Computed values

formula & space group & case & functional & remark & result & experiment \\
\hline
(101)-oriented Ti$_2$V$_3$C$_4$ surface & C2/m, monoclinic & - & DFT (r2SCAN) & - & E$_{vac}$ − E$_F$ 4.03 eV & - \\
SrLa2Ga6 & P6/mmm & - & DFT (r2SCAN) & - & elastic shear modulus 50 GPa; elastic modulus (E) 118 GPa & - \\
Rb$_3$PdO$_2$ & P4$_1$2$_1$2, tetragonal & - & DFT (r2SCAN) & the magnetic order is undecided & largest atomic magnetic moment 0.46 μB; μ_0M_s 0.08 T; E(lowest non-FM order) − E(FM) 0.0 meV per magnetic atom & - \\
SrSi$_2$ (strontium disilicide) & P6/mmm, hexagonal & - & DFT (r2SCAN) & - & calculated density 3.50 g cm⁻³; E$_{compound}$ − E$_{competing}$ phases 66 meV per atom; cohesive energy E$_c$ 4.07 eV per atom; electronic DOS g(E$_F$) 0.57 per eV per atom & SrSi2 (P4332): density = 3.401 g/cm³ (X-ray) \\
(110)-oriented Ir$_6$Al$_2$B surface & Fm$\bar{3}$m, cubic & - & DFT (r2SCAN) & - & γ$_{surf}$ 2.29 J/m2 & - \\
BaTaO$_3$ & Pm$\bar{3}$m, cubic & - & DFT (r2SCAN) & - & elastic shear modulus 100 GPa; elastic modulus (E) 256 GPa & - \\
CuGaSnSe$_4$ & I$\bar{4}$, tetragonal & - & at 0 K, r2SCAN & - & largest linear electro-optic coefficient at constant strain 7.08 pm/V; largest clamped electro-optic figure of merit n³r/ε with ε along the field 16.96 pm/V; clamped (n³r)_max 192.8 pm/V & - \\
Fe$_3$Al$_{13}$ & R3c, rhombohedral & - & DFT (r2SCAN) & - & E$_{form}$ -0.16 eV per atom & - \\
Ge$_2$TeSe & R3m, rhombohedral & temperature: 900, bands: hse06, doping: 19 & Boltzmann transport at a constant relaxation time (r2SCAN's bands fitted to HSE06's, with spin-orbit coupling) & - & CRTA Seebeck coefficient α at n$_h$ = 10¹⁹ cm⁻³ and T = 900 K 406 μV/K; hole conductivity effective mass at 900 K and a carrier concentration of 10¹⁹ cm⁻³ 0.29 m0; complexity factor at 900 K under 10¹⁹ cm⁻³ hole doping 6.9; power factor S²σ at optimal hole doping at 900 K for a relaxation time of 10 fs 88.3 μW/(cm K²); doping-optimized p-type power factor along the most favorable axis at 900 K for a 10 fs scattering time 94.1 μW/(cm K²); peak σS² along the most favourable axis relative to σS² along the least favourable axis at equal p-type doping (900 K) 1.2 & - \\
defect chalcopyrite cadmium indium telluride & - & - & HSEsol & - & computed band gap E$_g$ 1.65 eV & band gap = 1.27 eV (optical absorption) \\
Fe$_2$(SeO$_4$)$_3$ (iron(III) selenate) & P2$_1$/c, monoclinic & - & r2SCAN+U & - & mean atomic volume 13.5 Å³ per atom & - \\
Gd$_2$W$_4$O$_{15}$ & P2$_1$/c, monoclinic & - & r2SCAN+U & - & bulk modulus B 48 GPa & - \\
BaAg$_2$GeS$_4$ & I$\bar{4}$2m, tetragonal & - & r2SCAN+rVV10 with the gap of HSE06, with independent particles & - & largest principal static electronic refractive index n(0) 2.49; oscillator energy in the single-oscillator model of refractive index dispersion 5.9 eV & - \\
YAlCO & P6$_3$mc, hexagonal & - & DFT (r2SCAN) & - & calculated density 4.47 g cm⁻³; E$_{compound}$ − E$_{competing}$ phases 22 meV per atom; cohesive energy E$_c$ 6.38 eV per atom & - \\
MgCd7O8 & P3m1 & - & DFT (r2SCAN) & - & elastic shear modulus 19 GPa; elastic modulus (E) 54 GPa & - \\
Fe5Ir & Cmmm & - & Meep, on r2SCAN & - & WGP extinction ratio at 193 nm 13.2 dB; WGP transmission T (λ = 193 nm) 27 % & - \\